| compound | method | volume [Å³ per atom] | measured |
|---|---|---|---|
| B2 MnPd | PW91 | 15 | volume 15.63 Å³/atom (diffraction) |